DFT results

boron subarsenide (space group Pmna) by the RPA on formation and cohesion (on r2SCAN's orbitals) (remark: from grey As) -> formation energy by the RPA -0.04 eV per atom
TaVO3F4 (space group Cc) by the RPA on formation and cohesion (on r2SCAN's orbitals) -> formation energy by the RPA -2.81 eV per atom
Sb(TeO3)Cl (space group R32) by the RPA on formation and cohesion (on r2SCAN's orbitals) -> formation energy by the RPA -1.12 eV per atom, cohesive energy by the RPA 3.37 eV per atom
Rb2LiSc3S6 (space group P-3m1) by the RPA on formation and cohesion (on r2SCAN's orbitals) -> formation energy by the RPA -2.01 eV per atom
B2O2S (space group Cm) by the RPA on formation and cohesion (on r2SCAN's orbitals) -> formation energy by the RPA -1.85 eV per atom, cohesive energy by the RPA 5.61 eV per atom
Ti2NiB3 (space group Cmcm) by the RPA on formation and cohesion (on r2SCAN's orbitals) (remark: from hcp Ti) -> formation energy by the RPA -0.86 eV per atom
YNiZn4 (space group P-6m2) by the RPA on formation and cohesion (on r2SCAN's orbitals) -> formation energy by the RPA -0.35 eV per atom, cohesive energy by the RPA 2.51 eV per atom
Y4Zr3O12 (space group P-1) by the RPA on formation and cohesion (on r2SCAN's orbitals) (remark: from hcp Zr) -> formation energy by the RPA -3.85 eV per atom
SrLaYHfO6 (space group P21) by the RPA on formation and cohesion (on r2SCAN's orbitals) -> formation energy by the RPA -3.71 eV per atom
CuAt (space group F-43m) by the RPA on formation and cohesion (on r2SCAN's orbitals) -> formation energy by the RPA -0.15 eV per atom, cohesive energy by the RPA 2.41 eV per atom
Y3ZrP4 (space group R-3m) by the RPA on formation and cohesion (on r2SCAN's orbitals) (remark: from hcp Zr) -> formation energy by the RPA -1.75 eV per atom
B1 barium monosulfide by the RPA on formation and cohesion (on r2SCAN's orbitals) -> formation energy by the RPA -2.44 eV per atom, cohesive energy by the RPA 4.70 eV per atom; vs measured: formation enthalpy -460 kJ/mol (298 K), cohesive energy 218 kcal/mol
CaAl2C2 (space group P-3m1) by the RPA on formation and cohesion (on r2SCAN's orbitals) -> formation energy by the RPA -0.40 eV per atom, cohesive energy by the RPA 4.84 eV per atom
Pd7In5 (space group C2/m) by the RPA on formation and cohesion (on r2SCAN's orbitals) (remark: from fcc In) -> formation energy by the RPA -0.59 eV per atom
chlorine trifluoride (space group Pnma) by the RPA on formation and cohesion (on r2SCAN's orbitals) -> formation energy by the RPA -0.48 eV per atom, cohesive energy by the RPA 1.32 eV per atom
Ba2Sn2Te (space group I4/mmm) by the RPA on formation and cohesion (on r2SCAN's orbitals) (remark: from white Sn) -> formation energy by the RPA -1.13 eV per atom
V3BC2 (space group Cmcm) by the RPA on formation and cohesion (on r2SCAN's orbitals) -> formation energy by the RPA -0.61 eV per atom
Ca3CdSe4 (space group Pm-3m) by the RPA on formation and cohesion (on r2SCAN's orbitals) -> formation energy by the RPA -1.85 eV per atom, cohesive energy by the RPA 3.75 eV per atom
calcium monotelluride (space group P63/mmc) by the RPA on formation and cohesion (on r2SCAN's orbitals) -> formation energy by the RPA -1.85 eV per atom, cohesive energy by the RPA 3.74 eV per atom; vs measured: CaTe (B1, Fm-3m): formation enthalpy -263.6 kJ/mol (298.15 K); CaTe (Fm-3m): cohesive energy 662 kJ/mol (heats of formation)
Ca2(BO3)F (space group Pnma) by the RPA on formation and cohesion (on r2SCAN's orbitals) -> formation energy by the RPA -3.40 eV per atom, cohesive energy by the RPA 5.79 eV per atom
rock-salt LaSe (space group Fm-3m) by the RPA on formation and cohesion (on r2SCAN's orbitals) -> formation energy by the RPA -2.11 eV per atom; vs measured: formation enthalpy -398.5 kJ/mol (298.15 K, derived from measured atomisation enthalpy, Knudsen effusion mass spectrometry)
cubic boron monoarsenide by the RPA on formation and cohesion (on r2SCAN's orbitals) -> formation energy by the RPA -0.16 eV per atom, cohesive energy by the RPA 4.37 eV per atom
La2SnBi (space group Cmcm) by the RPA on formation and cohesion (on r2SCAN's orbitals) (remark: from white Sn) -> formation energy by the RPA -1.02 eV per atom
antiperovskite Mn3AgN (space group Pm-3m) by the RPA on formation and cohesion (on r2SCAN's orbitals) (remark: from α-Mn) -> formation energy by the RPA -0.23 eV per atom
Ti2BC (space group Cmcm) by the RPA on formation and cohesion (on r2SCAN's orbitals) (remark: from hcp Ti) -> formation energy by the RPA -0.89 eV per atom
pyrite-type iron diselenide by the RPA on formation and cohesion (on r2SCAN's orbitals) -> formation energy by the RPA -0.41 eV per atom, cohesive energy by the RPA 3.40 eV per atom; vs measured: FeSe2 (phase not stated): formation enthalpy -108.7 kJ/mol, or -0.3755 eV/atom (298.15 K, derived from measured decomposition enthalpy at 857 K, decomposition calorimetry)
SbB3O6 (space group C2) by the RPA on formation and cohesion (on r2SCAN's orbitals) -> formation energy by the RPA -2.31 eV per atom, cohesive energy by the RPA 5.74 eV per atom
lithium metaborate (space group I-42d) by the RPA on formation and cohesion (on r2SCAN's orbitals) -> formation energy by the RPA -2.61 eV per atom, cohesive energy by the RPA 5.59 eV per atom; vs measured: LiBO2 (P21/c): formation enthalpy -246.7 kcal/mol (298 K)
SrO (space group P63/mmc) by the RPA on formation and cohesion (on r2SCAN's orbitals) -> formation energy by the RPA -2.93 eV per atom, cohesive energy by the RPA 4.92 eV per atom; vs measured: SrO (Fm-3m): formation enthalpy -592 kJ/mol (298 K, Kubaschewski thermochemical tables), cohesive energy 240.9 kcal/mol (experimental atomization energy per formula unit)
NaCl-type yttrium monoarsenide by the RPA on formation and cohesion (on r2SCAN's orbitals) -> formation energy by the RPA -1.73 eV per atom, cohesive energy by the RPA 5.27 eV per atom; vs measured: formation enthalpy -77.4 kcal/mol (NaCl structure), cohesive energy 1043 kJ/mol (heats of formation)
scandium nickel borocarbide (space group I4/mmm) by the RPA on formation and cohesion (on r2SCAN's orbitals) -> formation energy by the RPA -0.46 eV per atom, cohesive energy by the RPA 5.58 eV per atom
LiY (space group Pm-3m) by the RPA on formation and cohesion (on r2SCAN's orbitals) -> formation energy by the RPA 0.14 eV per atom, cohesive energy by the RPA 2.71 eV per atom